{"formula": "SnZrGeSiO₈", "sg": "Pm, #6", "case": "1/1 superlattice", "xc": "GW (G₀W₀@PBEsol)", "computed energy band gap [eV]": 3.73}
{"formula": "SrMnO3", "sg": "P63/mmc", "xc": "PBE+U", "computed energy band gap [eV]": 1.66, "experimental value": "SrMnO3 (4H hexagonal perovskite, P63/mmc): band gap = 2.5 eV (film, UV-Vis transmission)"}